Calculated properties

* InScO2 [No. 194]: HSE06 (remark: without LO-TO splitting) highest optical phonon frequency at Γ 600 1/cm
* Al4ScSb2P3 [No. 1]: r2SCAN ⟨ε∞⟩ 9.340, mean long-wavelength refractive index 3.056
* GeTiS2Se2 [P3m1]: PBEsol+DMFT largest paramagnetic-state d-shell local moment at long times 0.019 μ_B, largest equal-time local magnetic moment of any d shell 1.457 μ_B, quasiparticle mass enhancement 1.044
* Y3CoNi2 [P4/mmm]: r2SCAN volume per atom 19.3 Å3/atom
* B3 beryllium telluride: HSE06 calculated direct band gap 4.505 eV [experiment: smallest direct gap 4.2 eV]
* H2As2ZrO6 [No. 164]: rVV10 volume per atom 13.8 Å3/atom
* ZrNbMoCu [F-43m]: MACE-MPA-0 (machine-learned potential) volume per atom 16.9 Å3/atom
* Al2VZr [No. 123]: MACE-MPA-0 (machine-learned potential) bulk modulus 111 GPa
* AuPtCa2P2 [No. 187], (001) biaxial strain, ε∥ = +4.5%, ε⊥ = 0: HISS+SOC electronic density of states near the Fermi level (within about 0.2 eV) 0.160 states/eV per atom, strain energy 45.08 meV per atom, average in-plane stress (σxx + σyy)/2 (tensile > 0) 7.178 GPa
* o-MAX AlMo2TiC2: r2SCAN formation enthalpy -0.56 eV atom⁻¹
* TlHTe [No. 2]: HSE06+D3 calculated energy band gap 0.95 eV
* NbS2 (niobium(IV) sulfide) [No. 166]: r2SCAN electronic density of states near the Fermi level (within about 0.4 eV) 0.512 states/eV per atom
* tetragonal lead(II) titanate [No. 99], biaxial ε∥ = +1%, (110) plane: PBEsol (remark: without LO-TO splitting) highest optical phonon frequency at Γ 690 1/cm [experiment: unstrained PbTiO3 (tetragonal perovskite, P4mm): highest zone-centre phonon 626.8 cm⁻¹ (ceramic, 300 K, unpolarised Raman)]
* Zn2AuSrGe [No. 107], fixed CaAuZn2Ge cell: PBEsol electronic density of states near the Fermi level (within about 0.2 eV) 0.301 states/eV per atom, direction-averaged Drude plasma frequency 5.525 eV, ωp (basal plane) 4.946 eV, c-axis unscreened plasma energy 6.532 eV, ρ0λ averaged over transport directions 14.69 10⁻¹⁶ Ω m², in-plane ρλ product 16.48 10⁻¹⁶ Ω m²
* Al2MgHf [No. 123], fixed HfZnAl2 cell: revTPSS electronic density of states near the Fermi level (within about 0.2 eV) 0.262 states/eV per atom, average Fermi velocity 7.691 10⁵ m/s
* Cu2GeSe3 (copper germanium selenide) [No. 36]: LDA (remark: doubtful: the gap is so narrow that the bands may be crossed or inverted) calculated energy band gap 0.04 eV [experiment: Cu2GeSe3 (Imm2): band gap 0.78 eV (direct)]
* ZnGeO3 [R-3], on the lattice of ZnHfO3: HSE06 calculated energy band gap 2.66 eV
* CaBr2 (calcium dibromide) [No. 225]: PBEsol largest normal-mode wavenumber at the simulation cell's Brillouin-zone center 200.7 1/cm
* Sn2Cu2ZrY [No. 187]: SOGGA11 electronic density of states near the Fermi level (within about 0.2 eV) 0.429 states/eV per atom
* ordered BeS0.5Se0.5 [No. 122], at 16 GPa: TASK calculated energy band gap 3.59 eV
* Ru7Ta [No. 187]: SevenNet-0 (machine-learned potential) elastic stiffness coefficient c44 25.75 GPa, Poisson's ratio (Voigt–Reuss–Hill average) 0.443, longitudinal sound speed in the polycrystalline material 5.037 km s⁻¹, polycrystalline transverse sound velocity 1.618 km s⁻¹, elastic Debye temperature θD 225.0 K
* Au2InSb [No. 6]: MACE-MPA-0 (machine-learned potential) bulk modulus 68 GPa
* ScLaP2 [No. 166]: PBEsol (remark: without LO-TO splitting) highest optical phonon frequency at Γ 295 1/cm
* PtSnHfSe6 [No. 146], biaxial ε∥ = +1.2%, (0001) plane: rVV10 strain energy 2.180 meV per atom, average in-plane stress (σxx + σyy)/2 (tensile > 0) 1.129 GPa
* ordered GeSe0.5Te0.5 [No. 160]: rev-vdW-DF2 (remark: doubtful: the gap is so narrow that the bands may be inverted) electron effective mass 0.21 m0
* Ca2RbO6At [No. 148]: HSE06 formation enthalpy -1.67 eV atom⁻¹
* GaBNP [P3m1], at 8 GPa: r2SCAN change in cell volume -4.183 %
* NiGaP [F-43m]: LDA elastic stiffness coefficient c44 49.11 GPa, Poisson's ratio (Voigt–Reuss–Hill average) 0.382, longitudinal sound speed in the polycrystalline material 5.602 km s⁻¹, polycrystalline transverse sound velocity 2.449 km s⁻¹, elastic Debye temperature θD 345.7 K
* Cu4Ni2PtRh [No. 42]: HSE06 magnetic moment 0.36 μB per atom
* C2H3AgClN [No. 11], at 6 GPa: HSE06+D3(BJ) calculated energy band gap 4.05 eV
* Sn2AlLiO6 [No. 146]: r2SCAN formation enthalpy -2.27 eV atom⁻¹
* PtGdZnGe2 [No. 119], fixed MgGdPtGe2 cell: PBEsol lowest zone-center optical phonon frequency (negative if imaginary) 35.47 1/cm